Calculated properties

HISS predicts that tetragonal RuTa₅W₄ (P4/mmm, #123) has a density of states within about 0.2 eV of the Fermi level of 0.446 states/eV per atom.
DFT (r2SCAN) predicts that tetragonal In₃Rh (P4₂/mnm, #136) (at 4 GPa) has a lattice constant a of 6.964 Å, a lattice constant c of 7.044 Å, a density of 8.699 g/cm³, a mean distance to the nearest neighbour of 2.631 Å, a shortest distance from In to its first shell of neighbours of 2.629 Å and a longest distance from In to its first shell of neighbours of 2.739 Å. When In3Rh (P42/mnm) at ambient pressure is measured, a = 6.983, c = 7.111 Å (single crystal, single-crystal XRD).
DFT (PBEsol) predicts that NiAs-type baria (at 4 GPa) (remark: doubtful: two programs disagree under PBEsol) has a hole mass (harmonic mean over directions) of 0.871 m_e.
hybrid DFT (HSE06) predicts that orthorhombic Ag₂Te₃ (Fdd2, #43) (remark: doubtful: it includes the strain energy of another functional's geometry) has a formation energy of -0.04 eV per atom.
TASK gives SnS (P21/m) a hole mass (harmonic mean over directions) of 0.204 m_e. Measurements on SnS (orthorhombic, Pnma) find a hole mass of 0.95 m_e (density-of-states).
DFT (PBEsol) gives cubic TeTi₃ (Pm3̄n, #223) a bulk modulus of 129 GPa.
DFT (r2SCAN) predicts that HfZrCo2Au2Zn2 (P-4m2) has a density of states within about 0.2 eV of the Fermi level of 0.295 states/eV per atom, a spin polarisation near the Fermi level of 35.63 % and a largest spin moment on one atom of 1.721 μB.
DFT (LDA) gives cubic GeMg₆O₈ (Fm3̄m, #225) (remark: doubtful: it includes the strain energy of another functional's geometry) a formation energy of -2.94 eV per atom.